DFT results

Within PET-OMAD-S (machine-learned potential), the Sc-Mo-Al-Ga compound Sc₂MoAl₂Ga (C2/m) ([010]–[100] shear strain: +3.6%) (remark: without LO-TO splitting) is found to have a highest optical phonon frequency at Γ of 425 1/cm. Within HSE, PbSi2CGe2 (P3m1) (remark: without LO-TO splitting) is found to have a highest optical phonon frequency at Γ of 748 1/cm. Measurements on In2O3 (cubic bixbyite, Ia-3) find a highest zone-centre phonon of 636.2 cm⁻¹ (single crystal, 10 K, Raman spectroscopy). indium(III) oxide (R-3) was studied in GGA-PBEsol (remark: without LO-TO splitting), where its highest optical phonon frequency at Γ equals 588 1/cm. K₂CaCdSb₂ (potassium calcium cadmium antimonide) (P-4m2) ([100] axis strained by +2.4%, remaining dimensions unchanged) was studied in PET-MAD-S 1.6 (machine-learned potential) (remark: without LO-TO splitting), where its highest optical phonon frequency at Γ equals 203 1/cm. VSe2 (P63mc) (on the lattice of VS2) was studied in r²SCAN+D3(BJ) (remark: without LO-TO splitting), where its highest optical phonon frequency at Γ equals 390 1/cm. As measured, SrS2 (C2/c) has a highest zone-centre phonon of 474 cm⁻¹ (nanostructure, Raman). strontium disulfide (I4/mcm) (under 4.5 GPa pressure) was studied in r²SCAN (remark: without LO-TO splitting), where its highest optical phonon frequency at Γ equals 509 1/cm. diplatinum silicide (I4/mmm) ((100)-plane biaxial strain: +2.4%, cell clamped out of plane) was studied in HSE (remark: without LO-TO splitting), where its highest optical phonon frequency at Γ equals 295 1/cm. Within MACE-MPA-0 (machine-learned potential), Ag₂ZnPbTe₄ (silver zinc lead telluride) (I-42m) (under 4 GPa pressure) (remark: without LO-TO splitting) is found to have a highest optical phonon frequency at Γ of 201 1/cm. Within GGA-PBEsol, ordered Ga₀.₇₅Al₀.₂₅N (I-42m) (biaxial ε_∥ = -1.2%, (001) plane) (remark: without LO-TO splitting) is found to have a highest optical phonon frequency at Γ of 713 1/cm. Within r²SCAN, the Y-Ru-Ni-Zn compound Y₂RuNiZn (Imm2) (biaxial ε_∥ = +1%, (001) plane) (remark: without LO-TO splitting) is found to have a highest optical phonon frequency at Γ of 194 1/cm. KNa₂AuO₂ (potassium sodium gold oxide) (Pnnm) was studied in HSE (remark: without LO-TO splitting), where its highest optical phonon frequency at Γ equals 618 1/cm. Within rigid-ion Morse (force field), zinc silicate-III (Pnma) ([001]–[010] shear strain: +1.5%) (remark: without LO-TO splitting) is found to have a highest optical phonon frequency at Γ of 919 1/cm.